We ran DFT (LDA) on AsRhTi (space group F4̄3m, No. 216) and found that its volume is 16.2 Å³/atom. Experiment gives AsRhTi (Pnma) a volume of 14.88 Å³/atom (diffraction). We ran r2SCAN+SOC on GaIr₃V₂ (space group P4/mmm, No. 123) and found that its volume is 13.7 Å³/atom. We ran DFT (PBEsol) on Hf₂InMo (space group P4/mmm, No. 123) (under 6 GPa) and found that its volume is 18.7 Å³/atom. When Al₂CaMgZn₂ (space group P3̄m1, No. 164) is calculated with DFT (PBEsol), the bulk modulus is 55 GPa. When MgZn5Se4Te2 (space group P3m1) is calculated with DFT (r2SCAN), the lowest optical phonon at the zone centre (negative if imaginary) is 26.74 cm⁻¹. We ran DFT (r2SCAN) on GeZn₂ (space group Fm3̄m, No. 225) and found that its density of states within about 0.2 eV of the Fermi level is 0.177 states/eV per atom and its mean Fermi velocity is 10.44 10⁵ m/s. When FeGa₁₂Ru₃ (space group Amm2, No. 38) (biaxially strained by +2.4% in the (001) plane) is calculated with PET-MAD-S 1.6 (machine-learned potential) (remark: without LO-TO splitting), the top optical phonon is 321 cm-1. We ran DFT (r2SCAN) on C₂SiTi (space group P4̄m2, No. 115) ([110] axis strained uniaxially by -1.5%) and found that its energy relative to the unstrained cell is 0.862 meV/atom and its uniaxial stress, positive in tension is -1.490 GPa. When Cu₂IrMn (space group I4/mmm, No. 139) is calculated with DFT (PBEsol), the bulk modulus is 199 GPa. We ran DFT (PBEsol) on AuInLiSc (space group F4̄3m, No. 216) (remark: doubtful: the gap is so narrow that the bands may be inverted) and found that its hole mass (harmonic mean over directions) is 0.378 m_e. We ran Hartree-Fock on AlO₆Pb₂Ta (space group Fm3̄m, No. 225) and found that its volume is 12.2 Å³/atom. When InAl3P3Sb (space group Pmm2) (-1.5% biaxial strain in the (001) plane) is calculated with PET-OMAD-S (machine-learned potential), the lowest optical phonon at the zone centre (negative if imaginary) is 59.94 cm⁻¹. When HfN₂OZr (space group I4mm, No. 107) is calculated with SCAN (remark: doubtful: it includes the strain energy of another functional's geometry), the energy of formation is -2.47 eV/atom. When thortveitite-type indium digermanate (space group C2/m, No. 12) ([100]–[010] shear strain: +1.2%) is calculated with DFT (r2SCAN) (remark: without LO-TO splitting), the top optical phonon is 1020 cm-1. We ran DFT (PBEsol) on NbTa (space group Cmmm, No. 65) (same cell size and shape as NbMo) and found that its electron-phonon coupling constant λ is 0.992 and its electrons' mean free path at 300 K is 3.777 nm. Experiment gives unstrained NbTa (alloy, Im-3m) an electron–phonon coupling constant of 0.78 (by McMillan's formula, from measured Tc and Debye temperature). We ran r2SCAN+D3(BJ) on CdGa2SnO6 (space group P-3m1) and found that its energy of formation is -1.74 eV/atom.